DFT results

Compound & Symmetry & System & experiment & Functional & Remark & Result \\
\hline
Mg4STeSe2 & Amm2 & - & - & DFT (PBEsol) & - & formation energy -1.13 eV per atom \\
Cs$_2$LiAlCl$_6$ & Fm$\bar{3}$m & +0.75% biaxial strain in the (111) plane & - & hybrid DFT (HSE06) & - & lowest optical phonon at the zone centre (negative if imaginary) -73.23 cm⁻¹ \\
Ba$_4$Po$_3$Te & Pm$\bar{3}$m & - & - & DFT (PBEsol) & - & formation energy -1.61 eV per atom \\
FeAs$_2$O & Pmc2$_1$ & -3.6% uniaxial strain along [100] & - & r2SCAN+D3(BJ) & - & longest distance from O to its first shell of neighbours 1.910 Å; mean transverse strain 1.200 % \\
InAl4As2Sb3 & Cm & +2% uniaxial strain along [010], other dimensions held & - & hybrid DFT (HSE06) & - & computed smallest direct gap 1.529 eV; energy relative to the unstrained cell 3.694 meV/atom; uniaxial stress, positive in tension 2.114 GPa \\
Pd$_3$Cu$_2$Ge & Cmmm & - & - & hybrid DFT (HSE06) & - & lowest optical phonon at the zone centre (negative if imaginary) 89.91 cm⁻¹ \\
YAsTe & P4/nmm & at 3 GPa & - & DFT (PBEsol) & - & change in volume -3.721 % \\
AgAu$_5$Zn$_2$ & I4/mmm & - & - & PET-MAD-S 1.6 (machine-learned potential) & - & volume 16.8 Å³ per atom \\
CsKWO$_2$F$_4$ & Cm & +3% biaxial strain in the (001) plane, other dimensions held & - & rev-vdW-DF2 & - & computed band gap 2.78 eV \\
K$_2$ThAu$_2$Te$_4$ & C2/m & - & - & DFT (PBEsol) & - & volume 33.1 Å³ per atom \\
KLa$_2$RuO$_6$ & C2/m & - & - & SevenNet-l3i5 (machine-learned potential) & not the ground state & volume 15.6 Å³ per atom \\
Rb$_4$HIBr$_2$ & P2/m & - & - & DFT (PBEsol) & without LO-TO splitting & highest zone-center phonon 374 cm⁻¹ \\
ZnZr & P$\bar{3}$m1 & - & - & DFT (PBEsol) & - & density of states within about 0.2 eV of the Fermi level 0.833 states/eV per atom; mean Fermi velocity 3.294 10⁵ m/s; Drude plasma energy (mean over directions) 4.383 eV; Drude plasma energy (in the basal plane) 4.669 eV; Drude plasma energy (along c) 3.746 eV; resistivity times mean free path, ρλ (mean over directions) 11.43 10⁻¹⁶ Ω m² \\
SrGa$_2$Te$_4$ & Cccm & - & SrGa2Te4 (I4/mcm): band gap = 0.93 eV (powder, 295 K, diffuse reflectance) & DFT (LDA) & doubtful: the gap is so narrow that the bands may be crossed or inverted & computed smallest direct gap 0.341 eV \\
ordered HgS$_{0.5}$Se$_{0.5}$ & P$\bar{4}$m2 & on the lattice of Cd2SSe & - & HSE12 & - & computed band gap 0.33 eV \\
Ba$_2$ZnAsP & Ima2 & - & - & DFT (r2SCAN) & - & formation energy -1.13 eV per atom \\
RbReCl$_6$ & R$\bar{3}$ & - & - & r2SCAN+D3(BJ)-ATM & - & formation energy -1.28 eV per atom \\
YGaN$_2$ & P$\bar{4}$m2 & - & - & GW (G0W0@PBEsol) & - & computed smallest direct gap 2.549 eV \\
Sc2SiSe & R-3m & - & - & HSE12 & - & density of states within about 0.2 eV of the Fermi level 0.112 states/eV per atom \\
PtGe & C2/m & at 2 GPa & - & DFT (r2SCAN) & - & lowest optical phonon at the zone centre (negative if imaginary) 50.89 cm⁻¹ \\
In2B3Sb5 & R3m & - & - & hybrid DFT (HSE06) & doubtful & density of states within about 0.2 eV of the Fermi level 0.356 states/eV per atom \\
V$_5$Al & Cmmm & - & - & DFT (PBEsol) & - & density of states within about 0.2 eV of the Fermi level 0.978 states/eV per atom; shear modulus (Hill average) 63.76 GPa; Young's modulus (Hill average) 170.9 GPa; Poisson's ratio (Hill average) 0.340; longitudinal speed of sound in a polycrystal 6.701 km/s; transverse speed of sound in a polycrystal 3.298 km/s \\
ordered AlP$_{0.5}$Sb$_{0.5}$ & R3m & +1.2% biaxial strain in the (0001) plane & - & PBEsol on HSE06 bands with spin–orbit coupling & - & electron mobility at 300 K (mean over directions) 1556 cm²/(V s); electron mobility at 300 K (in the strained plane, on average) 1728 cm²/(V s) \\
TiCoSi & P$\bar{6}$2m & - & - & DFT (r2SCAN) & doubtful & resistivity from phonons at 300 K (in the basal plane) 162.7 μΩ cm; resistivity from phonons at 300 K (along c) 52.56 μΩ cm; electron-phonon coupling constant λ 0.395; electrons' mean free path at 300 K 2.185 nm \\
NbIrPb & F$\bar{4}$3m & - & - & evGW0@PBEsol & - & computed smallest direct gap 1.945 eV \\
MgCd$_2$Te$_3$ & Cmc2$_1$ & - & - & hybrid DFT (HSE06) & - & lowest optical phonon at the zone centre (negative if imaginary) 32.63 cm⁻¹ \\
ScBa$_2$TaO$_6$ & Amm2 & - & - & AM05 & - & formation energy -3.29 eV per atom \\
Sc$_2$ZrIn & P4/mmm & -2% biaxial strain in the (001) plane & - & DFT (LDA) & - & lowest optical phonon at the zone centre (negative if imaginary) 104.8 cm⁻¹ \\
Be$_2$AgGaSe$_4$ & I$\bar{4}$2m & - & - & DFT (PBEsol) & - & elastic Debye temperature 298.0 K \\
Al3BP3Sb & Amm2 & - & - & DFT (PBEsol) & - & bulk modulus 87 GPa \\
V2MoFe & F-43m & - & - & mBEEF & doubtful & magnetic moment 0.26 μB per atom \\
Zn$_5$Cu$_4$ & I4/mmm & at 16 GPa & - & SevenNet-l3i5 (machine-learned potential) & - & lowest optical phonon at the zone centre (negative if imaginary) 134.4 cm⁻¹ \\